How well do first-principles methods describe C6H16I2N2Pt (C2/c)?

Volume
- calculated, r²SCAN+rVV10: 10.64 Å³/atom
- measured: 10.77 Å³/atom (100 K, diffraction)